Formula; Space group; Case; experimental value; Theory; Remark; Result
SnNbNi2; Fm-3m, cubic; -; -; r²SCAN; -; E_coh 4.91 eV/atom
orthorhombic SiSe2; Ibam; on the r2SCAN+rVV10 structure; -; QSGW; -; theoretical minimum direct energy gap 4.29 eV
orthoferrite FeSmO3; Pnma, orthorhombic; -; saturation moment per atom = 0.0082 μB (orthoferrite, in a saturating field, weak ferromagnetic moment of canted antiferromagnet); LDA; 4f moments left out; magnetization M 0.48 μ_B/atom
mullite-type Mn2BiO5; -; -; bulk modulus = 138 GPa (synchrotron powder XRD in diamond anvil cell); HSEsol; -; incompressibility 159 GPa
Heusler SnHfRu2; Fm-3m, cubic; -; -; B3LYP; -; a-axis length 6.466 Å
C14 Mn2Ta; -; -; volume = 13.26 Å³/atom (diffraction); RPBE; -; atomic volume 13.6 Å3/atom
Ti5BaO11; P21/c, monoclinic; -; static permittivity = 42 (monoclinic, ceramic, microwave frequency); HSE06; -; static dielectric constant 49.7
Ba2SmInTe5; Cmc21; -; -; rVV10; -; formation energy per atom -1.31 eV/atom
MgSrF4; P21, monoclinic; -; -; RPBE; -; theoretical VBM–CBM gap 6.72 eV
RhCeAs; Pnma, orthorhombic; -; volume = 19.92 Å³/atom (diffraction); HSE06+D3; -; atomic volume 20.1 Å3/atom
tetragonal zircon VBiO4; I41/amd, tetragonal; -; -; r²SCAN+D3; -; "C33 292 GPa; C44 38.2 GPa; C66 8.8 GPa"
spinel Fe2MnO4; -; -; ordered moment = 4.6 μB (spinel, powder, for Mn, 4.2 K, mean over tetrahedral A site, about 81% Mn, rest Fe, neutron diffraction), ordered moment = 3.78 μB (spinel, for Fe, 300 K, octahedral B site, neutron diffraction); vdW-DF2; -; "spin moment per Mn atom 3.13 Bohr magnetons; spin moment per Fe atom 3.61 Bohr magnetons"
antifluorite Na2S; Fm-3m; -; formation enthalpy = -372 kJ/mol (cubic, 298 K); B3LYP; -; formation energy per atom -1.32 eV/atom
rock-salt SrS; Fm-3m, cubic; -; electronic permittivity = 4.36 (rock-salt); RPBE; -; high-frequency dielectric constant 4.46
VNa3B6O13; P212121, orthorhombic; -; volume = 10.77 Å³/atom (273 K, diffraction); B3LYP; it relaxed far from the starting structure; atomic volume 11.2 Å3/atom
half-Heusler PdErSb; -; -; -; r²SCAN+rVV10; -; incompressibility 104 GPa
hcp Co; P63/mmc; -; a = 2.502, c = 4.059 Å (α, hcp); PBE; -; "a-axis length 2.494 Å; unit cell dimension c 4.032 Å"
wurtzite-stannite CdCu2SiS4; -; -; a = 7.6, b = 6.48, c = 6.25 Å (diffraction, on the paper's own axes); LAK; -; "a-axis length 7.726 Å; unit cell dimension b 6.555 Å; unit cell dimension c 6.333 Å"
Nb; Im-3m, cubic; -; a = 3.3 Å (293 K, X-ray diffraction); BLYP; -; a-axis length 3.351 Å
huanzalaite (WMgO4); -; structure relaxed at the r²SCAN level; band gap = 4.06 eV (wolframite, monoclinic); G0W0 from PBE; -; theoretical VBM–CBM gap 5.22 eV
CdP4; P21/c, monoclinic; -; a = 5.27, b = 5.19, c = 7.66 Å (X-ray diffraction, on the paper's own axes); r²SCAN; -; "a-axis length 5.285 Å; unit cell dimension b 5.174 Å; unit cell dimension c 7.656 Å; β angle 99.37 °"
C14 Mn2Hf; -; -; formation enthalpy = -61 kJ/mol (give or take 0.021, by direct synthesis calorimetry); HSE06; -; formation energy per atom 0.00 eV/atom
Cr2FeO4; Fd-3m, cubic; -; -; HSE06; -; "spin moment per Fe atom 3.33 Bohr magnetons; spin moment per Cr atom 2.47 Bohr magnetons"
CuH; P63mc; -; a = 2.89, c = 4.61 Å (wurtzite, X-ray and neutron diffraction); RPBE; -; "a-axis length 2.893 Å; unit cell dimension c 4.631 Å"
CeB6; Pm-3m; -; ordered moment = 0.7 μB (CaB6 type, for Ce, 1.3 K); rev-vdW-DF2; -; spin moment per Ce atom 0.69 Bohr magnetons
ScTbO3; Pnma, orthorhombic; -; a = 5.723 Å (Pbnm b, on the paper's own axes); B3LYP; -; "a-axis length 5.754 Å; unit cell dimension b 8.003 Å; unit cell dimension c 5.477 Å"
orthorhombic Zn2BaAs2; -; -; volume = 23.19 Å³/atom (diffraction); rev-vdW-DF2; -; atomic volume 23.2 Å3/atom
L12 Rh3Nb; -; -; -; rev-vdW-DF2; -; incompressibility 266 GPa
Cu3Mg(OH)6Cl2; P-3m1; -; -; LAK; -; spin moment per Cu atom 0.73 Bohr magnetons
hexagonal close-packed Os; -; -; shear modulus = 275.2 GPa (single crystal, Hill average of measured single-crystal constants), Young's modulus = 620 GPa (hexagonal, 298 K), Poisson's ratio = 0.253 (A3 (hcp)), C11 = 749.5 GPa (single crystal, 300 K), C12 = 229.9 GPa (single crystal, 300 K), C13 = 217.8 GPa (single crystal, 300 K); PBE; -; "modulus of elasticity in shear (isotropic) 262 GPa; E_iso 645 GPa; Poisson coefficient ν in the isotropic approximation 0.231; C11 733 GPa; C12 222 GPa; C13 218 GPa"
zabuyelite (Li2CO3); C2/c, monoclinic; -; refractive index = 1.43 (monoclinic, at 589 nm, lower of two listed values); r²SCAN0; of the electrons alone, at long wavelengths; "index of refraction 1.50; optical birefringence 0.129"
tarapacaite (CrK2O4); -; -; static permittivity = 7.3 (293 K); r²SCAN; -; static dielectric constant 7.2